First-principles data

Crystal  Symmetry  measured  Method  Remark  Result
molybdenum nickel silicide MoNiSi  F-43m, no. 216  -  MACE-MPA-0 (machine-learned potential)  -  shear modulus (VRH average) 48.59 GPa; E_Hill 134.6 GPa; single-crystal elastic constant C11 264.4 GPa; single-crystal elastic constant C12 161.6 GPa; single-crystal elastic constant C44 46.80 GPa; Voigt-Reuss-Hill Poisson ratio ν_VRH 0.385
zinc-blende GaAs  F-43m  shear modulus 46.6 GPa, Young's modulus 119 GPa (single crystal), C11 118.8 GPa (single crystal, 298 K, adiabatic), C12 53.8 GPa (cubic, single crystal), C44 59.4 GPa (at room temperature, on a single crystal)  DFT (PBE)  -  shear modulus (VRH average) 39.86 GPa; E_Hill 97.93 GPa; single-crystal elastic constant C11 98.18 GPa; single-crystal elastic constant C12 41.04 GPa; single-crystal elastic constant C44 49.83 GPa
orthorhombic GeSe  -  -  rVV10  -  shear modulus (VRH average) 14.58 GPa; E_Hill 37.27 GPa; Voigt-Reuss-Hill Poisson ratio ν_VRH 0.278
CoPtNi  P3m1  -  SevenNet-0 (machine-learned potential)  -  shear modulus (VRH average) 75.90 GPa; E_Hill 206.5 GPa; single-crystal elastic constant C11 379.7 GPa; single-crystal elastic constant C12 200.2 GPa; single-crystal elastic constant C13 162.6 GPa; single-crystal elastic constant C33 402.7 GPa
In3PAs2  Imm2  -  DFT (PBEsol)  doubtful  shear modulus (VRH average) 26.15 GPa; E_Hill 68.36 GPa; Voigt-Reuss-Hill Poisson ratio ν_VRH 0.307; Vickers hardness (empirical model) 3.949 GPa; vL (polycrystal) 4.197 km/s; aggregate shear-wave velocity VS 2.215 km/s
ordered Sn0.2Si0.3Ge0.5  I-4m2, no. 119  -  GFN1-xTB (tight binding)  -  shear modulus (VRH average) 29.68 GPa; E_Hill 78.30 GPa; single-crystal elastic constant C11 120.5 GPa; single-crystal elastic constant C12 41.13 GPa; single-crystal elastic constant C13 57.36 GPa; single-crystal elastic constant C33 97.42 GPa
barium gallium tantalum nitride Ba2GaTaN4  P4mm, no. 99  -  MACE-MPA-0+D3(BJ) (machine-learned potential)  -  shear modulus (VRH average) 40.02 GPa; E_Hill 107.2 GPa; single-crystal elastic constant C11 161.7 GPa; single-crystal elastic constant C12 133.1 GPa; single-crystal elastic constant C13 65.97 GPa; single-crystal elastic constant C33 162.7 GPa
ordered Sn0.5Ge0.5  P6_3mc, no. 186  -  DFT (r2SCAN)  -  shear modulus (VRH average) 36.00 GPa; E_Hill 88.75 GPa; single-crystal elastic constant C11 107.9 GPa; single-crystal elastic constant C12 33.33 GPa; single-crystal elastic constant C13 22.62 GPa; single-crystal elastic constant C33 125.5 GPa